Computed values

Task: estimate the DFT (r2SCAN) result for DyFeCo3Ga [P2/m].
Answer: bulk modulus 134 GPa

Q: What does DFT (r2SCAN) give for Zr48Si15Bi [P1]?
A: The bulk modulus is 116 GPa.

Task: estimate the r2SCAN+rVV10 result for Cr2CdSeS3 [Imm2].
Answer: bulk modulus 88 GPa

Q: What does DFT (r2SCAN) give for ordered Sr0.5Ca0.5Zn [Pmc21]?
A: The bulk modulus is 30 GPa.

Task: estimate the r2SCAN+rVV10 result for As2O3 [P21].
Answer: bulk modulus 20 GPa
Measurements on As2O3 (P21/c) find a bulk modulus of 21 GPa (synchrotron powder diffraction in helium to 30 GPa).

Task: estimate the DFT (r2SCAN) result for AlAu5Mg2 [Pbam].
Answer: bulk modulus 116 GPa

Task: estimate the DFT (r2SCAN) result for Y3ZnGa2 [Cmcm].
Answer: bulk modulus 64 GPa

Task: estimate the DFT (r2SCAN) result for rock-salt YS [Fm-3m].
Answer: bulk modulus 100 GPa
In the lab, it shows a bulk modulus of 93 GPa (powder, high-pressure energy-dispersive XRD).